* w-BN [P63mc], (10-10) surface, 11.1 Å film: non-SCC DFTB+LJ (tight binding) calculated direct band gap 5.335 eV; vs measured: BN (hexagonal (h-BN), P63/mmc): smallest direct gap 6.4 eV (film, 300 K, photocurrent spectroscopy)
* rock-salt SSr [Fm-3m]: GLLB-SC calculated direct band gap 5.425 eV; vs measured: smallest direct gap 4.83 eV (NaCl type, single crystal, 2 K, direct gap at X point)
* K4ZnAs2 [R-3m], (11-20) surface, 11.4 Å film: PBE0@PBE calculated direct band gap 1.785 eV
* zincospiroffite (O8Te3Zn2): HSE06@PBE calculated direct band gap 4.828 eV
* wurtzite OZn [P6_3mc]: PW91 calculated direct band gap 0.816 eV; vs measured: band gap 3.37 eV (300 K)
* hexagonal HSeY [P-6m2], (11-20) face, 5.7 Å film: HSE06@PBE calculated direct band gap 2.028 eV
* orthorhombic ordered Mg0.25Zn0.75S [Pmn2_1], (100) face, 5.7 Å film: GGA-PBEsol calculated direct band gap 2.878 eV; vs measured: Mg0.25Zn0.75S (alloy, P63mc): band gap 3.95 eV (film, 300 K, optical transmission)
* triclinic ClRe3Se4 [P-1], sheet, 2 layers: DFT-LDA calculated direct band gap 1.210 eV
* trigonal Ge2SeSnTe2 [P3m1], (010) face, 4.2 Å film: GGA-PBE calculated direct band gap 0.933 eV
* InGaN2 [Pmc21], (010) surface, 5.8 Å film: HSE06@PBE calculated direct band gap 1.818 eV; vs measured: In0.5Ga0.5N (alloy, wurtzite, P63mc): band gap 1.75 eV (film, 295 K, optical absorption)
* rhombohedral GeMgO6Si2 [R3], sheet, 2 layers: HSE06@PBE calculated direct band gap 3.402 eV
* hexagonal C2SiZr [P6_3mc], (10-10) face, 14.2 Å film: GGA-PBEsol calculated direct band gap 0.381 eV
* rutile-type F2Zn, (110) face, 10.0 Å film: HSE06@PBE calculated direct band gap 5.518 eV; vs measured: bulk F2Zn (P42/mnm): band gap 7.0 eV
* wurtzite AlAs [P6_3mc], (11-20) face, 8.0 Å film: PBE0@PBE calculated direct band gap 2.991 eV; vs measured: bulk AlAs (F-43m): smallest direct gap 3.01 eV (300 K)
* trigonal AlB2P3 [P3m1], (11-20) face, 3.4 Å film: GGA-PBE calculated direct band gap 1.536 eV
* monoclinic InSe [C2/m]: DFT-LDA calculated direct band gap 0.948 eV; vs measured: InSe (rhombohedral, R3m): smallest direct gap 1.35 eV
* MoWS4 [C2/m]: r²SCAN calculated direct band gap 1.703 eV; vs measured: MoWS4 (alloy, P63/mmc): smallest direct gap 1.85 eV (photoluminescence)
* monoclinic NbO4Y [P2_1]: r²SCAN calculated direct band gap 3.434 eV; vs measured: NbO4Y (C2/c): band gap 4.1 eV
* GeS2 [P3221]: r²SCAN calculated direct band gap 2.162 eV
* hexagonal Ca3SSe2 [P-6m2], (11-20) face, 10.2 Å film: HSE06@PBE calculated direct band gap 3.220 eV
* tetragonal ordered PbS0.5Se0.5 [P4/nmm], (100) face, 6.4 Å film: HSE06@PBE calculated direct band gap 1.589 eV; vs measured: bulk PbS0.5Se0.5 (alloy, Fm-3m): band gap 0.33 eV (300 K)
* 4H-CSi [P6_3mc]: GLLB-SC calculated direct band gap 4.729 eV; vs measured: CSi (3C, F-43m): smallest direct gap 6.0 eV (298 K)
* tetragonal OSn, sheet, 2 layers: DFT-LDA calculated direct band gap 2.034 eV; vs measured: bulk OSn (P4/nmm): smallest direct gap 2.27 eV
* rhombohedral Hf2S6Zr [R-3], sheet, 2 layers: LAK calculated direct band gap 2.110 eV